According to r2SCAN meta-GGA, zinc-site zirconium in 2H-zinc sulfide (1 in 18) has a lattice constant a of 3.837 Å, a lattice constant c of 6.268 Å, a mean distance from the doped site to its 4 nearest neighbours of 2.534 Å and a change in volume per atom of 2.000 %.
At the r2SCAN meta-GGA level, antimony-site lead (4-fold site) in LaCu₂Sb₂ (Cmme) (1 in 12) shows a lattice constant a of 6.562 Å, a lattice constant b of 6.544 Å, a lattice constant c of 10.26 Å, a mean distance from the doped site to its 4 nearest neighbours of 2.736 Å and a change in volume per atom of 0.313 %.
At the r2SCAN meta-GGA level, Co₃PtCu₃ (R3m) shows a lattice constant a of 2.569 Å, a lattice constant c of 44.55 Å, a density of 11.01 g/cm³, a mean distance to the nearest neighbour of 2.545 Å and a shortest distance between two atoms of 2.526 Å.
According to r2SCAN meta-GGA, Nb₂Ni (P4/nmm) has a lattice constant a of 3.219 Å, a lattice constant c of 8.997 Å, a density of 8.711 g/cm³, a mean distance to the nearest neighbour of 2.666 Å and a mean distance from Ni to its 14 nearest neighbours of 2.821 Å.
According to r2SCAN meta-GGA, germanium-site tin in copper germanium sulfide (Cu₂GeS₃) (Cmc2₁) (1 in 6) has a lattice constant a of 11.15 Å, a lattice constant b of 6.464 Å, a lattice constant c of 6.184 Å, a mean distance from the doped site to its 4 nearest neighbours of 2.432 Å and a change in volume per atom of 1.537 %.
According to r2SCAN meta-GGA, Mo2CoNi (I4/mmm) has a lattice constant a of 3.744 Å and a lattice constant c of 7.399 Å.
According to DFT (PBEsol), B substituting for C in LaCO (C2/m) (1 in 8) has a lattice constant a of 7.004 Å, a lattice constant b of 3.984 Å, a lattice constant c of 7.259 Å, a mean distance from the doped site to its nearest neighbour of 1.374 Å and a change in volume per atom of 0.294 %.
At the HSE06 hybrid DFT level, silicon-site vanadium (site 2 of 2) in silica (SiO₂) (C2/c) (1 in 18) shows a lattice constant a of 14.00 Å, a lattice constant b of 5.074 Å, a lattice constant c of 8.891 Å, a mean distance from the doped site to its 4 nearest neighbours of 1.762 Å and a change in volume per atom of 2.014 %.
According to r2SCAN meta-GGA, In₂Al₂P₃Sb (R3m) has a lattice constant a of 4.115 Å and a lattice constant c of 40.94 Å.
According to r2SCAN meta-GGA, Pt₂CuGa (I4/mmm) has a lattice constant a of 3.999 Å, a lattice constant c of 6.968 Å, a density of 15.60 g/cm³, a mean distance to the nearest neighbour of 2.652 Å and a shortest distance between two atoms of 2.652 Å.
At the r2SCAN meta-GGA level, tantalum-site molybdenum in ordered Ta₀.₅Nb₀.₅W₃ (P4/mmm) (1 in 4) shows a lattice constant a of 4.513 Å, a lattice constant c of 6.382 Å, a mean distance from the doped site to its 8 nearest neighbours of 2.743 Å and a change in volume per atom of -0.336 %.
At the r2SCAN meta-GGA level, ordered Sc₀.₆₂₅Al₀.₃₇₅N (P4mm) shows a lattice constant a of 4.393 Å and a lattice constant c of 8.592 Å.
At the r2SCAN meta-GGA level, cadmium-site aluminum in Fr₂CdSe₂ (Ibam) (1 in 6) shows a lattice constant a of 7.820 Å, a lattice constant b of 14.88 Å, a lattice constant c of 7.077 Å, a mean distance from the doped site to its 4 nearest neighbours of 2.434 Å and a change in volume per atom of 1.133 %.
According to r2SCAN meta-GGA, Mg2RuPt9 (P4/mmm) has a lattice constant a of 3.914 Å and a lattice constant c of 11.80 Å.
According to r2SCAN meta-GGA, indium-site strontium in cubic indium phosphide (F-43m) (1 in 16) has a lattice constant a of 5.958 Å, a mean distance from the doped site to its 4 nearest neighbours of 2.873 Å and a change in volume per atom of 2.624 %.
According to r2SCAN meta-GGA, magnesium-site lead (site 5 of 7) in Mg₁₄ZrAl (Amm2) (1 in 28) has a lattice constant a of 10.19 Å, a lattice constant b of 6.209 Å, a lattice constant c of 11.16 Å, a mean distance from the doped site to its 12 nearest neighbours of 3.192 Å and a change in volume per atom of 0.565 %.
At the r2SCAN meta-GGA level, Au₄In₃SnSb₄ (Cm) shows a lattice constant a of 8.077 Å, a lattice constant b of 4.677 Å and a lattice constant c of 16.30 Å.
According to r2SCAN meta-GGA, Mg2Au3Ag4 (C2/m) has a lattice constant a of 9.396 Å, a lattice constant b of 4.095 Å and a lattice constant c of 8.667 Å.
At the r2SCAN meta-GGA level, phosphorus-site sulfur in Cd₂GeSiP₄ (I-4) (1 in 20) shows a lattice constant a of 5.729 Å, a lattice constant c of 10.73 Å, a mean distance from the doped site to its 4 nearest neighbours of 2.530 Å and a change in volume per atom of 0.799 %.
At the DFT (PBEsol) level, MnFeCo3Ni3 (C2/m) shows a lattice constant a of 6.959 Å, a lattice constant b of 6.931 Å, a lattice constant c of 4.939 Å, a density of 9.095 g/cm³, a mean distance to the nearest neighbour of 2.456 Å and a β of the conventional cell of 134.7 °.
According to r2SCAN meta-GGA, TaMo₂C (P6₃/mmc) has a lattice constant a of 3.018 Å, a lattice constant c of 14.26 Å, a density of 11.37 g/cm³, a mean distance to the nearest neighbour of 2.317 Å and a shortest distance between two atoms of 2.107 Å.
At the r2SCAN meta-GGA level, tellurium-site bismuth in ordered PbSe₀.₇₅Te₀.₂₅ (Cmmm) (1 in 4) shows a lattice constant a of 8.864 Å, a lattice constant b of 12.56 Å, a lattice constant c of 4.411 Å, a mean distance from the doped site to its 6 nearest neighbours of 3.170 Å and a change in volume per atom of -0.306 %.
At the r2SCAN meta-GGA level, Sn6Se5 (C2/m) shows a lattice constant a of 7.099 Å, a lattice constant b of 13.20 Å, a lattice constant c of 7.017 Å, a density of 6.077 g/cm³, a mean distance to the nearest neighbour of 2.831 Å and a β of the conventional cell of 113.0 °.
At the r²SCAN+D3(BJ) level, sulfur-site tellurium (site 1 of 2) in Hf₂TaS₄Se₂ (P-3m1) (6.25% Te) shows a lattice constant a of 3.594 Å, a lattice constant c of 18.30 Å, a mean distance from the doped site to its 3 nearest neighbours of 2.850 Å and a change in volume per atom of 2.267 %.
According to r2SCAN meta-GGA, Mg₂YCu₂Ge₂ (R-3m) has a lattice constant a of 4.217 Å, a lattice constant c of 24.29 Å, a density of 5.457 g/cm³, a mean distance to the nearest neighbour of 2.614 Å and a shortest distance between two atoms of 2.439 Å.
At the HSE06 hybrid DFT level, nitrogen-site silicon (next to 2 Ga and 2 In) in ordered In₀.₂Ga₀.₈N (Imm2) (1 in 15) shows a lattice constant a of 3.239 Å, a lattice constant b of 16.78 Å, a lattice constant c of 4.653 Å, a mean distance from the doped site to its 4 nearest neighbours of 2.359 Å and a change in volume per atom of 4.443 %.
At the r2SCAN meta-GGA level, zinc-site nickel (site 5 of 5) in ordered Cd₀.₃₇₅Zn₀.₆₂₅O (P3m1) (1 in 15) shows a lattice constant a of 3.340 Å, a lattice constant c of 22.08 Å, a mean distance from the doped site to its 4 nearest neighbours of 1.961 Å and a change in volume per atom of -0.164 %.
At the r2SCAN meta-GGA level, orthorhombic vanadium pentoxide (Pmmn) shows a lattice constant a of 3.541 Å, a lattice constant b of 11.52 Å and a lattice constant c of 4.372 Å. In experiments on it, a = 11.512, b = 4.371, c = 3.564 Å (alpha, orthorhombic layered, Pmnm setting, X-ray diffraction, on the paper's own axes).
At the r2SCAN meta-GGA level, PtZn₃ (C2/m) shows a lattice constant a of 5.427 Å, a lattice constant b of 5.427 Å and a lattice constant c of 8.058 Å.
At the r2SCAN meta-GGA level, LaCoN3 (C2/m) shows a lattice constant a of 10.71 Å, a lattice constant b of 4.045 Å, a lattice constant c of 7.447 Å and a β of the conventional cell of 103.1 °.
At the r²SCAN+D3(BJ) level, WTiMo₂S₈ (Pmm2) shows a lattice constant a of 3.196 Å, a lattice constant b of 12.18 Å and a lattice constant c of 5.574 Å.
At the r2SCAN meta-GGA level, Ge substituting for Te in stannite Cu2CdSiTe4 (I-42m) (25% Ge) shows a lattice constant a of 5.969 Å, a lattice constant c of 11.88 Å, a mean distance from the doped site to its 4 nearest neighbours of 2.443 Å and a change in volume per atom of -5.688 %.